Computed values

La₃Pt₃Sb₄ [No. 220] by PET-MAD-S 1.6 (machine-learned potential) → formation energy -1.23 eV per atom
γ-cobalt orthosilicate, (001) biaxial strain, ε = +1.5% by DFT-PBE → volume 9.9 Å³ per atom [lab value: unstrained Co2SiO4 (Pnma): volume = 10.51 Å³/atom (55 K, diffraction)]
LiFe₆Ga₄ [No. 166], (0001) biaxial strain, ε = -4.5% by MACE-MPA-0 (machine-learned potential) → volume 12.4 Å³ per atom
GeBi₂Te₄ [No. 119] by MACE-MPA-0 (machine-learned potential) → volume 33.9 Å³ per atom [lab value: GeBi2Te4 (R-3m): volume = 29.61 Å³/atom (diffraction)]
TaNbO₅ [No. 12] by DFT-PBEsol (remark: doubtful) → hole mass (harmonic mean over directions) 2.097 m_e
Ni₃Cu₃Sn₂ [No. 166], at a pressure of 5 GPa by DFT-PBE → change in volume -3.362 %
TaPt₃Se₈ [No. 10] by DFT (r2SCAN) (remark: doubtful: the average over energy may be far from the value at the Fermi level itself, and can even change the other way) → density of states within about 0.4 eV of the Fermi level 0.332 states/eV per atom
Pt2CuAl [P4/mmm] by DFT-PBE → formation energy -0.68 eV per atom
CrAlB₃ [No. 8], ε_biax = -3% in the (001) plane, all other strains zero by DFT-PBEsol (remark: doubtful) → density of states within about 0.2 eV of the Fermi level 0.168 states/eV per atom, energy relative to the unstrained cell 31.31 meV/atom
SrMnIn₂ [No. 129] by PET-OMat-S (machine-learned potential) (remark: doubtful: it relaxed to a cell whose proportions differ from the given one's by over 8%; without LO-TO splitting) → highest zone-center phonon frequency 178 cm⁻¹
NbSi₃C₂Ge₂ [No. 38], at a pressure of 10 GPa by SCAN → density of states within about 0.2 eV of the Fermi level 0.276 states/eV per atom
Hg₄As [No. 166] by DFT (r2SCAN) → density of states within about 0.2 eV of the Fermi level 0.451 states/eV per atom